Cd5Se4Te (I4/mmm), on the lattice of Sn5Se4Te
functional: hybrid DFT (HSE06)
theoretical energy gap: 0.00 eV
lab value: CdSe0.8Te0.2 (alloy, P63mc): band gap 1.56 eV (film, optical absorption)

hexagonal Al$_{2}$FeTa$_{6}$ (P$\bar{6}$2m), constrained to the Zr$_{6}$FeAl$_{2}$ lattice
functional: SOGGA
theoretical energy gap: 0.00 eV

hexagonal SnInCu$_{6}$ (P$\bar{6}$m2)
functional: DFT (r2SCAN)
theoretical energy gap: 0.00 eV

monoclinic C$_{5}$FeO$_{5}$ (C2/c), pressurized to 2 GPa
functional: HSE06+D3
theoretical energy gap: 4.77 eV